MgYAuCu [F-43m] by LAK => volume 20.2 Å³ per atom
Ru3CuAl2 [P4/mmm] by PBEsol => bulk modulus 227 GPa
Lu2Cu2S2TeSe [Cm] by LDA => theoretical smallest direct gap 1.009 eV
BeCu2GeTe3Se [P1] by HSE06 => theoretical band gap 0.87 eV
Sr2ZnCuO4 [Amm2] by HISS => volume 13.5 Å³ per atom
Ga5N4 [R-3m] by HSE06+D3(BJ) => energy of formation -0.13 eV per atom
A15 Ta3Au [Pm-3n] by LDA => density of states within about 0.2 eV of the Fermi level 1.428 states/eV per atom
MgLaCu2P2 [P-3m1] by N12 (remark: doubtful: it relaxed to a cell whose proportions differ from the given one's by over 8%; without LO-TO splitting) => top optical phonon 314 cm⁻¹
CsKSe [F-43m] by r2SCAN => volume 44.8 Å³ per atom
HgZn2S2Se [Imm2] by M11 => theoretical smallest direct gap 6.195 eV
In4P2AsSb [P-42m] by MS2 => volume 28.3 Å³ per atom
L21 TaCo2Al, -1.5% biaxial strain in the (001) plane by TASK => density of states within about 0.2 eV of the Fermi level 0.190 states/eV per atom, mean Fermi velocity 5.104 10⁵ m/s, spin polarisation near the Fermi level 99.83 %, largest spin moment on one atom 1.243 μB [experiment: unstrained TaCo2Al (Fm-3m): ordered moment 0.75 μB (for Co)]
ReCrB2 [Amm2] by PET-OMat-S (machine-learned potential) => volume 9.3 Å³ per atom
Pd2PtSn [P4/mmm], -3% biaxial strain in the (001) plane by rVV10 => mean Fermi velocity 2.357 10⁵ m/s, energy relative to the unstrained cell 21.29 meV/atom, mean in-plane stress, positive in tension -7.070 GPa
Sc2GeC [R3m] by MACE-MPA-0 (machine-learned potential) => bulk modulus 94 GPa
Ge7Sn3 [Imm2] by r2SCAN => theoretical band gap 0.00 eV